Simulation summary

Q: What does optB86b-vdW give for Mg5Cu2O7 (C2/m)?
A: The net magnetization is 0.09 Bohr magnetons per atom.

Q: What does SevenNet-0 (machine-learned potential) give for Ga₂In₂SiO₈ (C2/m) (remark: without LO-TO splitting)?
A: The top zone-centre optical mode is 838 cm-1.

Q: What does PBEsol give for Na₇Pt₄Sb (R3)?
A: The ρ_calc is 5.727 g/cm^3, the average nearest-neighbour interatomic distance is 2.726 Å and the average Na-site bond length (4 nearest neighbors) is 2.983 Å.

Q: What does LDA give for Cs2LiVS4 (Fddd) (-1.2% uniaxial strain along [010])?
A: The electron effective mass m* is 1.33 mₑ.

Task: estimate the r2SCAN+D3(BJ) result for a freestanding sheet of Zn₂PBr (ε = +1.5% along the shortest lattice translation, zero transverse strain).
Answer: elastic strain energy 1.663 meV atom⁻¹ and uniaxial membrane stress (negative in compression) 1.055 N/m

Q: What does PBE give for Ti₂ZrHfN₄ (Cccm)?
A: The volume per atom is 10.8 Å³/atom.

Q: What does PBE+U give for NiPtGd₂P₂ (Pmc2₁)?
A: The volume per atom is 18.6 Å³/atom.

Task: estimate the PBE result for In2GaAlN4 (Pm).
Answer: volume per atom 13.5 Å³/atom

Task: estimate the PBE+D3 result for Ge₂N₂O (Cmc2₁).
Answer: calculated band gap 2.65 eV

Q: What does r²SCAN give for HfZrSiN3 (P3m1)?
A: The ρ_calc is 8.998 g/cm^3, the average nearest-neighbour interatomic distance is 2.078 Å, the lattice parameter a is 2.986 Å, the cell parameter along the c axis is 8.120 Å and the average Si-site bond length (6 nearest neighbors) is 1.992 Å.

Task: estimate the PET-OMAD-S (machine-learned potential) result for InScY₆N₈ (C2/m).
Answer: formation energy per atom -1.63 eV atom⁻¹

Q: What does PBE+D3(BJ) give for rock-salt RbF?
A: The bulk modulus K is 27 GPa.
In the lab, RbF (Fm-3m) shows a bulk modulus of 26.2 GPa (rocksalt, 293 K).

Task: estimate the LDA result for GaAlP₂ (P4̄m2) (-2.25% strain applied along the [110] axis) (remark: without LO-TO splitting).
Answer: top zone-centre optical mode 451 cm-1

Q: What does PBE give for RbAlSiO4 (P63)?
A: The electron effective mass m* is 0.46 mₑ.

Q: What does PBE give for 4H-Ge (+2.25% biaxial strain parallel to (0001))?
A: The lattice parameter a is 4.167 Å, the cell parameter along the c axis is 13.23 Å, the ρ_calc is 4.848 g/cm^3, the average nearest-neighbour interatomic distance is 2.509 Å, the distance from germanium to the closest atom in its first coordination shell is 2.495 Å and the longest Ge–X distance (X = first-shell neighbor) is 2.535 Å.
Experiment gives unstrained Ge (4-layer polytype, P63/mmc) a = 3.99, c = 13.107 Å (powder X-ray diffraction refinement). Experiment gives unstrained Ge (diamond, Fd-3m) a density of 5.32 g/cm³ (298 K).

Q: What does PBE give for GaInSb₂ (P3m1)?
A: The ρ_calc is 5.339 g/cm^3, the average nearest-neighbour interatomic distance is 2.755 Å, the lattice parameter a is 4.533 Å, the cell parameter along the c axis is 22.45 Å and the average Sb-site bond length (4 nearest neighbors) is 2.787 Å.

Q: What does HSE06 give for WSe3 (P-421m) (+0.8% biaxial strain in the (001) plane)?
A: The calculated smallest valence-to-conduction band gap at the same k-point is 1.046 eV.

Task: estimate the MACE-MPA-0 (machine-learned potential) result for ZnCuO₂ (P6̄m2) (remark: without LO-TO splitting).
Answer: top zone-centre optical mode 418 cm-1

Q: What does GLLB-SC give for Si₂N₂O (Cmc2₁) (-1.2% strain applied along the [100] axis)?
A: The directionally averaged hole effective mass (harmonic mean) is 3.114 mₑ.

Task: estimate the PBEsol result for RuCa₂O₄ (Cmce) (+2% equibiaxial strain in (001), other strain components zero) (remark: doubtful).
Answer: elastic strain energy 9.651 meV atom⁻¹ and mean in-plane stress σ_∥ (positive = tensile) 6.471 GPa

Q: What does r²SCAN give for In7AlP7As (Pm) (+1.5% biaxial strain in the (001) plane, other dimensions held)?
A: The calculated smallest valence-to-conduction band gap at the same k-point is 0.930 eV.

Task: estimate the PBEsol result for WZ AlAs.
Answer: Voigt–Reuss–Hill shear modulus 37.99 GPa, Young's modulus E in the Hill approximation 96.97 GPa, elastic stiffness coefficient c11 128.3 GPa, elastic stiffness coefficient c12 50.65 GPa and elastic stiffness coefficient c13 36.48 GPa
When AlAs (F-43m) is measured, the shear modulus is 42.4 GPa and the Young's modulus is 116 GPa.

Q: What does SevenNet-0 (machine-learned potential) give for LiVAsO5 (Pnma) (+0.75% uniaxial strain along [100])?
A: The volume per atom is 12.0 Å³/atom.
In experiments on unstrained LiVAsO5 (Pnma), the volume is 11.39 Å³/atom (diffraction).

Q: What does SevenNet-0 (machine-learned potential) give for SnNbCa₂O₆ (P4/mmm)?
A: The formation energy per atom is -2.39 eV atom⁻¹.

Task: estimate the LDA result for D022 NbAl3 (I4/mmm).
Answer: ρ_calc 4.714 g/cm^3, average nearest-neighbour interatomic distance 2.682 Å, lattice parameter a 3.794 Å, cell parameter along the c axis 8.510 Å and average Nb-site bond length (12 nearest neighbors) 2.794 Å
Experiment gives it a = 3.841, c = 8.609 Å (D0_22). Experiment gives NbAl3 (DO22, I4/mmm) a density of 4.5 g/cm³ (approximate).

Q: What does SevenNet-0 (machine-learned potential) give for Al₂YSi₂ (P3̄m1) (at 2 gigapascals) (remark: without LO-TO splitting)?
A: The top zone-centre optical mode is 354 cm-1.

Task: estimate the PBEsol result for BiSb₃Se₂Te₄ (Imm2).
Answer: volume per atom 29.2 Å³/atom

Task: estimate the PBEsol result for Si₅GeN₈ (Pm).
Answer: volume per atom 10.8 Å³/atom

Task: estimate the MACE-MPA-0 (machine-learned potential) result for HfMn2 (P63/mmc).
Answer: formation energy per atom -0.31 eV atom⁻¹
Experimentally, it has a formation enthalpy of -61 kJ/mol (give or take 0.021, by direct synthesis calorimetry).

Task: estimate the PBEsol result for TiNbNi2Si4 (P2/m).
Answer: D(E) averaged from about 0.2 eV below to about 0.2 eV above E_F 0.549 states/eV per atom

Q: What does PBEsol give for Au₂LaSi₂ (I4/mmm)?
A: The D(E) averaged from about 0.2 eV below to about 0.2 eV above E_F is 0.271 states/eV per atom.

Q: What does PBEsol give for In₄ISe₂S (Cm)?
A: The D(E) averaged from about 0.2 eV below to about 0.2 eV above E_F is 0.474 states/eV per atom.